First-principles data

Calculations on ZnSiN2 in P3m1 with PBEsol+U yield a harmonic mean of the directional hole effective masses of 0.720 m0.
With DFT (PBEsol), we obtain for Ga2SbP3 in I-4m2 (with the lattice vectors of Ga2AlP3) a computed E_g of 0.00 eV.
Calculations on L12 ScPd3 with DFT (PBEsol) yield a D_calc of 9.867 g/cm3, a nearest-neighbor distance averaged over all atoms of 2.788 Å, a lattice parameter a of 3.943 Å and a mean distance d_avg of the 12 nearest atoms from the Sc site of 2.788 Å. Experiment gives ScPd3 (Pm-3m) a = 3.982 Å (diffraction).
Calculations on half-Heusler ZrCoAs with DFT-LDA yield an electron effective mass of 2.31 m0.